## alpha-NbO2 [#88]
revTPSS results
P-wave velocity: 7.55 km s⁻¹
transverse sound velocity vt: 3.74 km s⁻¹
θD: 545 K
lab value: longitudinal speed of sound 7.877 km/s (tetragonal, 298 K, Hill average from single-crystal constants, ultrasonic pulse), transverse speed of sound 4.041 km/s (tetragonal, 296 K, Hill average from single-crystal constants, ultrasonic pulse), Debye temperature 597.1 K (tetragonal, 298 K, from elastic constants, Hill average from single-crystal constants, ultrasonic pulse)

## Tl2Te3 [#9], structure relaxed with r2SCAN+rVV10
r2SCAN0 results
theoretical min. direct gap: 1.89 eV
lab value: Tl2Te3 (C2/c): band gap 0.68 eV

## FeGa3 [P42/mnm]
vdW-DF3-opt2 results
P-wave velocity: 5.33 km s⁻¹
transverse sound velocity vt: 3.13 km s⁻¹
θD: 409 K
lab value: Debye temperature 382 K (single crystal, calorimetric, T^3 term of heat capacity below 3 K)

## bcc Fe
HSE06+D3 results
total magnetic moment per atom: 2.85 μB/atom
lab value: saturation moment per atom 2.2 μB (bulk)

## cubic Na2S
r2SCAN results
cell parameter a: 6.526 Å
lab value: a = 6.539 Å (antifluorite)

## Ni3TeO6 [#146]
PBEsol results
total magnetic moment per atom: 0.20 μB/atom

## Li3NiCoMnO6 [#5]
RPBE results
ω_max(Γ) with LO-TO splitting: 600 1/cm

## infinite-layer LaNiO2
r2SCAN+D3 results
isotropic shear modulus: 76.0 GPa
Young's modulus of a randomly oriented polycrystal: 197 GPa
aggregate Poisson's ratio: 0.299
C11: 332 GPa
C12: 143 GPa
C13: 71.7 GPa

## PbAlO(BO3) [#62]
LDA results
heat of formation: -2.63 eV atom⁻¹

## akimotoite (MgSiO3)
BLYP results
theoretical min. direct gap: 5.91 eV
lab value: MgSiO3 (enstatite, Pbca): band gap 8.8 eV (300 K, normal-incidence specular reflectance)

## SrFe2As2 [#139]
B3LYP results
cell parameter a: 4.050 Å
c lattice constant: 13.172 Å
lab value: a = 3.928, c = 12.392 Å (tetragonal ThCr2Si2-type (122), powder X-ray diffraction)

## C15 HfCo2 [#227]
AM05 results
heat of formation: -0.40 eV atom⁻¹
lab value: formation enthalpy -118 kJ/mol, or -0.408 eV per atom (by direct synthesis calorimetry)

## α-BeH2
r2SCAN+rVV10 results
C33: 96.6 GPa
C44: 33.9 GPa
C66: 26.2 GPa

## Tl2Te [C2/c]
RPBE results
remark: it relaxed far from the starting structure
mean atomic volume: 41.6 Å³/atom
lab value: volume 32.68 Å³/atom (293 K, diffraction)

## B2 ZrRu [Pm-3m]
r2SCAN results
heat of formation: -0.72 eV atom⁻¹
lab value: formation enthalpy -0.79 eV/atom (calorimetry)

## Zn2GeO4 [R-3]
optB86b-vdW results
cell parameter a: 14.322 Å
c lattice constant: 9.575 Å
lab value: a = 14.22, c = 9.48 Å